First-principles data

1. ScSbSe (P4/nmm), +4.5% uniaxial strain along [001]: HISS+SOC mean atomic volume 25 Å3/atom
2. MoNi (#11): PET-OMat-S (machine-learned potential) mean atomic volume 13 Å3/atom
3. In₄Bi (#164): PET-OMat-S (machine-learned potential) mean atomic volume 29 Å3/atom
4. Nb2Mo (P4/mmm): DFT-PBEsol mean atomic volume 17 Å3/atom
5. SrBiSe₃ (#12): PET-OMat-S (machine-learned potential) mean atomic volume 35 Å3/atom
6. Cd3ZnSeTe3 (Cm): DFT-r2SCAN mean atomic volume 32 Å3/atom
7. MgCd₂WO₆ (#146), 10 GPa: OFR2 mean atomic volume 11 Å3/atom
8. MnCuAl₂ (#123): HISS mean atomic volume 14 Å3/atom
9. Bi2Si2O7 (C2/m), at 3 GPa: SevenNet-l3i5 (machine-learned potential) mean atomic volume 14 Å3/atom
10. Sc4TiVNi6 (C2/m), at 15 GPa: DFT-HSE06 mean atomic volume 13 Å3/atom
11. YScCu2Ga2 (P-3m1), at 3 GPa: vdW-DF3-opt1 mean atomic volume 17 Å3/atom
12. Mo2Al3 (P4/m): MS-B86bl mean atomic volume 15 Å3/atom
13. ordered SrSe₀.₂₅Te₀.₇₅ (#65): DFT-r2SCAN mean atomic volume 36 Å3/atom
14. GeSi₃C₃Sn (#8), (010)-plane biaxial strain: +1%: DFT-r2SCAN mean atomic volume 14 Å3/atom
15. CsRbGe₂F₆ (#6): WC mean atomic volume 21 Å3/atom
16. orthorhombic tridymite (SiO₂) (#20), ε_[001] = -1%, uniaxial: DFT-PBEsol mean atomic volume 15 Å3/atom; vs lab value: unstrained SiO2 (C2221): volume = 15.08 Å³/atom (diffraction)
17. TlTaF₆ (#166): DFT (LDA) mean atomic volume 15 Å3/atom
18. SrLaAg₂Sn₂ (#164): DFT-PBEsol mean atomic volume 27 Å3/atom
19. SnSi2 (I-4m2), at 2 GPa: DFT-r2SCAN mean atomic volume 24 Å3/atom
20. Ba₂Sr₂Ti₂Se₇S (#1): DFT-HSE06 mean atomic volume 30 Å3/atom
21. Ti₃S (#167): mBEEF mean atomic volume 17 Å3/atom
22. Cu₂CdIn₂Se₅ (#8): GAM mean atomic volume 28 Å3/atom
23. In₂N (#186): mBEEF mean atomic volume 17 Å3/atom
24. HfSnO₄ (#65), (001)-plane biaxial strain: -4.5%: PET-OMAD-S (machine-learned potential) mean atomic volume 12 Å3/atom
25. Nb4Co3Ir (I4/mmm), -3% uniaxial strain along [110]: DFT (LDA) mean atomic volume 14 Å3/atom
26. Cd₃ZnSTe₃ (#156): Stillinger-Weber (force field) mean atomic volume 30 Å3/atom
27. Hg2SSe (Pmc21): PET-OMat-S+D3(BJ) (machine-learned potential) mean atomic volume 28 Å3/atom
28. LiAlI₄ (#82), (100)-plane biaxial strain: -1%: Hartree-Fock+SOC mean atomic volume 51 Å3/atom
29. D03 Fe₃Si, ε_[110] = -3.6%, uniaxial: DFT-HSE06 mean atomic volume 12 Å3/atom; vs lab value: unstrained Fe3Si (Fm-3m): volume = 11.24 Å³/atom (diffraction)
30. CrRh₂ (#71): MACE-MPA-0 (machine-learned potential) (remark: not the ground state) mean atomic volume 13 Å3/atom
31. MgHf₃N₄ (#221): OFR2 mean atomic volume 11 Å3/atom
32. Ta2TiSi2C5 (P3m1), -4.5% biaxial strain in the (11-20) plane: DFT-r2SCAN mean atomic volume 12 Å3/atom